With GFN1-xTB (tight binding), we obtain for In2GaN3 (space group P-3m1) (under uniaxial strain of -0.75% in the [0001] direction) a volume per atom of 13.0 Å³/atom. With PBEsol+D3(BJ), we obtain for Sr2AgP (space group R-3m) a volume per atom of 30.0 Å³/atom. Calculations on HfS3 (space group P21/m) (+1.5% uniaxial strain along [010]) with r2SCAN+D3(BJ) yield a volume per atom of 20.5 Å³/atom. Calculations on TiPdAl5 (space group P4/mmm) with GGA-PBEsol yield a volume per atom of 16.2 Å³/atom. Calculations on ordered Ge0.5Si3.5C (space group R3m) ((0001)-plane biaxial strain: -2%) with HSE06 hybrid DFT yield a volume per atom of 15.8 Å³/atom. Calculations on cubic perovskite BaSnO3 with GGA-PBEsol yield a volume per atom of 14.0 Å³/atom. When it is measured, the volume is 13.87 Å³/atom (diffraction). With r2SCAN meta-GGA, we obtain for Ir4Sn3Pb5 (space group P-43m) a volume per atom of 23.3 Å³/atom. With rSCAN, we obtain for WGe2 (space group I4/mmm) a volume per atom of 15.1 Å³/atom. With PET-OMat-S+D3(BJ) (machine-learned potential), we obtain for In2Al2SbAs3 (space group Cm) a volume per atom of 26.9 Å³/atom. Calculations on Ba3ZnN2O (space group P4/mmm) with r2SCAN meta-GGA yield a volume per atom of 22.1 Å³/atom. Calculations on β-Ag2Se with SOGGA (remark: doubtful: it relaxed to a cell whose proportions differ from the given one's by over 8%) yield a volume per atom of 18.6 Å³/atom. In the lab, it shows a volume of 19.86 Å³/atom (290 K, diffraction). With MACE-MPA-0+D3(BJ) (machine-learned potential), we obtain for NiO2 (space group R-3m) a volume per atom of 10.3 Å³/atom. With BEEF-vdW, we obtain for Y6WO12 (space group R-3) a volume per atom of 13.9 Å³/atom. Measurements on it find a volume of 13.48 Å³/atom (diffraction). Calculations on In2GaNSb2 (space group P3m1) with GGA-PBEsol yield a volume per atom of 25.6 Å³/atom. Calculations on β-NiAl (under uniaxial strain of -1% in the [110] direction) with GGA-PBEsol yield a volume per atom of 11.7 Å³/atom. As measured, unstrained NiAl (Pm-3m) has a volume of 11.96 Å³/atom (diffraction). With r2SCAN meta-GGA, we obtain for Y3Au2Ga (space group P4/mmm) a volume per atom of 23.0 Å³/atom.